Simulation summary

With DFT (PBEsol), we obtain for Ta6C5 (space group C2/m) (-2% biaxial strain in the (001) plane) an average DOS within approximately ±0.4 eV of the Fermi level of 0.311 states/eV per atom, an energy relative to the unstrained structure of 16.26 meV/atom and a mean in-plane stress (negative in compression) of -11.37 GPa. Calculations on Fe4Al3GaGe4 (space group I4mm) with r2SCAN meta-GGA yield an average DOS within approximately ±0.4 eV of the Fermi level of 0.547 states/eV per atom. With optB88-vdW, we obtain for cadmium germanium arsenide (CdGeAs2) (space group C2) an average DOS within approximately ±0.4 eV of the Fermi level of 0.265 states/eV per atom. Calculations on Ba2N2Cl (space group C2/c) with DFT (PBEsol) yield an average DOS within approximately ±0.4 eV of the Fermi level of 0.390 states/eV per atom, a polycrystalline shear modulus in the Voigt-Reuss-Hill approximation of 21.39 GPa, a Hill Young's modulus EH of 55.08 GPa, a Γ-point frequency of the computational cell's topmost phonon branch of 1318 cm-1, a ν (Hill average) of 0.288 and an aggregate compressional wave velocity VP of 3.802 km s⁻¹. With DFT (PBEsol), we obtain for CrMoRu (space group Imma) an average DOS within approximately ±0.4 eV of the Fermi level of 0.787 states/eV per atom, a polycrystalline shear modulus in the Voigt-Reuss-Hill approximation of 118.1 GPa, a Hill Young's modulus EH of 309.9 GPa, a Γ-point frequency of the computational cell's topmost phonon branch of 414.4 cm-1, a Cr2Ru–Mo2Ru mixing energy (Fd-3m endmembers as reference) of 28.57 meV/atom and a ν (Hill average) of 0.312. With DFT-LDA, we obtain for PbTiS2Se2 (space group P3m1) (lattice fixed to that of SnTiS2Se2) an average DOS within approximately ±0.4 eV of the Fermi level of 0.489 states/eV per atom. With DFT (PBEsol), we obtain for Fe6In5Pb (space group Immm) an average DOS within approximately ±0.4 eV of the Fermi level of 0.642 states/eV per atom, a DOS spin polarization near EF of -38.86 %, a polycrystalline shear modulus in the Voigt-Reuss-Hill approximation of 63.11 GPa, a Hill Young's modulus EH of 159.9 GPa, a Γ-point frequency of the computational cell's topmost phonon branch of 281.8 cm-1 and a maximum spin magnetic moment on a single atom of 2.028 μB. Calculations on CrNb2CN2 (space group Immm) with r²SCAN+rVV10 yield an average DOS within approximately ±0.4 eV of the Fermi level of 0.399 states/eV per atom and a maximum spin magnetic moment on a single atom of 2.438 μB. Calculations on Sn5Ge4C3 (space group Cm) with r²SCAN+SOC (remark: doubtful) yield an average DOS within approximately ±0.4 eV of the Fermi level of 0.266 states/eV per atom. With r2SCAN meta-GGA, we obtain for Ta3Ru (space group P4/mmm) an average DOS within approximately ±0.4 eV of the Fermi level of 0.493 states/eV per atom. Calculations on BaNbO3 (space group Cmmm) (lattice fixed to that of SrNbO3) with DFT (PBEsol) yield an average DOS within approximately ±0.4 eV of the Fermi level of 0.228 states/eV per atom. With DFT-LDA, we obtain for Hf3As4 (space group I-43d) an average DOS within approximately ±0.4 eV of the Fermi level of 0.222 states/eV per atom. With SCAN, we obtain for titanium (Ti) (space group P6/mmm) an average DOS within approximately ±0.4 eV of the Fermi level of 1.046 states/eV per atom. Calculations on Au2InSnBiSb (space group P-4m2) with OFR2 yield an average DOS within approximately ±0.4 eV of the Fermi level of 0.429 states/eV per atom and an Au2InSn2Sb–Au2InBi2Sb mixing energy (P-4m2 endmembers as reference) of -5.090 meV/atom. With r2SCAN meta-GGA, we obtain for Hf2ZrTa3Fe6 (space group Cmmm) an average DOS within approximately ±0.4 eV of the Fermi level of 0.681 states/eV per atom, a DOS spin polarization near EF of 22.35 % and a maximum spin magnetic moment on a single atom of 1.344 μB. With r2SCAN meta-GGA, we obtain for In2PAs (space group C2/m) an average DOS within approximately ±0.4 eV of the Fermi level of 0.460 states/eV per atom and a Γ-point frequency of the computational cell's topmost phonon branch of 234.4 cm-1. Calculations on Nb3WO8 (space group Pm-3m) (+1.6% uniaxial strain along [111]) with DFT-LDA yield an average DOS within approximately ±0.4 eV of the Fermi level of 1.017 states/eV per atom, an energy relative to the unstrained structure of 1.047 meV/atom and a uniaxial stress σ (positive in tension) of 2.599 GPa. With DFT-LDA, we obtain for TiMo3S4Te4 (space group P3m1) (+1% [11-20] uniaxial strain, lateral dimensions fixed) an average DOS within approximately ±0.4 eV of the Fermi level of 0.321 states/eV per atom. Calculations on TiNiB4 (space group Cmmm) with DFT (PBEsol) yield an average DOS within approximately ±0.4 eV of the Fermi level of 0.312 states/eV per atom, a polycrystalline shear modulus in the Voigt-Reuss-Hill approximation of 121.4 GPa, a Hill Young's modulus EH of 314.1 GPa, a ν (Hill average) of 0.293, an aggregate compressional wave velocity VP of 8.991 km s⁻¹ and a polycrystalline transverse sound velocity of 4.861 km s⁻¹. With optB88-vdW, we obtain for FrPtClF5 (space group Cm) an average DOS within approximately ±0.4 eV of the Fermi level of 0.923 states/eV per atom. With DFT (PBEsol), we obtain for Y2CoNiSe6 (space group R-3) an average DOS within approximately ±0.4 eV of the Fermi level of 0.545 states/eV per atom, a polycrystalline shear modulus in the Voigt-Reuss-Hill approximation of 30.67 GPa, a Hill Young's modulus EH of 83.12 GPa, an elastic modulus C11 of 171.7 GPa, an elastic modulus C12 of 87.77 GPa and an elastic modulus C13 of 71.15 GPa. With DFT (PBEsol), we obtain for WSTe (space group F-43m) (lattice fixed to that of SnSTe) an average DOS within approximately ±0.4 eV of the Fermi level of 0.802 states/eV per atom. With WC, we obtain for La4YSi2O12 (space group Cm) an average DOS within approximately ±0.4 eV of the Fermi level of 0.556 states/eV per atom. Calculations on Gd2CoIr5Pt4 (space group Immm) with HSE06 hybrid DFT (remark: doubtful: the cell isn't fully relaxed) yield an average DOS within approximately ±0.4 eV of the Fermi level of 0.442 states/eV per atom, a DOS spin polarization near EF of -8.82 %, a maximum spin magnetic moment on a single atom of 7.058 μB and a GdIr3Pt2–GdCo3Pt2 mixing energy (P6/mmm endmembers as reference) of -23.16 meV/atom. With DFT (PBEsol), we obtain for Ag2CdSe4 (space group I41/a) (2 GPa) (remark: doubtful: the cell's symmetry or starting geometry may have kept it from a lower structure) an average DOS within approximately ±0.4 eV of the Fermi level of 0.362 states/eV per atom. With v2-sregTM, we obtain for Fe4Pd6ZnAg (space group I4/mmm) an average DOS within approximately ±0.4 eV of the Fermi level of 0.668 states/eV per atom, a DOS spin polarization near EF of -56.80 % and a maximum spin magnetic moment on a single atom of 3.092 μB. With vdW-DF-C09, we obtain for IrRu3 (space group Imm2) an average DOS within approximately ±0.4 eV of the Fermi level of 0.839 states/eV per atom and a mixing energy relative to Ru and Ir in the P63/mmc structure of -66.27 meV/atom. Calculations on Cu2HgSnSe2Te2 (space group Fmm2) with r2SCAN meta-GGA yield an average DOS within approximately ±0.4 eV of the Fermi level of 0.156 states/eV per atom and a Γ-point frequency of the computational cell's topmost phonon branch of 208.0 cm-1. Calculations on Mg3Y6Cu2Ni (space group Cmmm) ((010) plane strained biaxially by -0.5%) with HSE06 hybrid DFT yield an average DOS within approximately ±0.4 eV of the Fermi level of 0.561 states/eV per atom. Calculations on hcp scandium with r2SCAN meta-GGA yield an average DOS within approximately ±0.4 eV of the Fermi level of 1.686 states/eV per atom, a polycrystalline shear modulus in the Voigt-Reuss-Hill approximation of 27.84 GPa, a Hill Young's modulus EH of 71.48 GPa, an elastic modulus C11 of 98.96 GPa, an elastic modulus C12 of 44.06 GPa and an elastic modulus C13 of 28.67 GPa. When it is measured, the shear modulus is 29.4 GPa (298 K), the Young's modulus is 74.4 GPa (CRC handbook value), the C11 is 99.3 GPa (295 K, measured values compiled by Hearmon), the C12 is 45.7 GPa (α, close-packed hexagonal, single crystal, 300 K) and the C13 is 29.4 GPa (α, close-packed hexagonal, single crystal, 300 K). Calculations on ordered W0.75Mo1.25Ta (space group Imm2) with DFT (PBEsol) yield an average DOS within approximately ±0.4 eV of the Fermi level of 0.499 states/eV per atom, a polycrystalline shear modulus in the Voigt-Reuss-Hill approximation of 113.1 GPa, a Hill Young's modulus EH of 297.4 GPa, a Γ-point frequency of the computational cell's topmost phonon branch of 237.8 cm-1, a WMo3–WTa3 mixing energy (Fm-3m endmembers as reference) of -99.01 meV/atom and a ν (Hill average) of 0.315. With optB86b-vdW, we obtain for Au4Cd2Sn3BiSb2 (space group I-42m) (remark: doubtful) an average DOS within approximately ±0.4 eV of the Fermi level of 0.390 states/eV per atom.